DFT results

Ba2LuSbO6 (Fm-3m), temperature: 300, mass of: Ba, mass: 275.0; Boltzmann equation in the hybrid HSE06, with Ba's mass set to 275; proportion of lattice thermal conductivity due to interband phonon tunnelling at 300 K (Boltzmann transport, HSE06, modified mass for one element): 6.39 %; four-phonon scattering fraction for heat-carrying phonons at 300 K (BTE, HSE06, one element's mass changed): 14.8 %; phonon mean free path at 50% cumulative lattice thermal conductivity at 300 K (BTE, HSE06, one element's mass changed): 9.6 nm; κL along a at 300 K (HSE06 BTE, one element's mass changed): 4.01 W/(m K); b-axis lattice thermal conductivity κ_lat at 300 K with mass substitution on one element (HSE06, phonon BTE): 4.01 W/(m K); c-axis κL at 300 K (HSE06, phonon BTE, one element's mass modified): 4.01 W/(m K)
KCu5V3O13 (P-1); r²SCAN+U; cell volume per atom: 12 Å^3/atom; vs experimental value: volume = 12.09 Å³/atom (diffraction)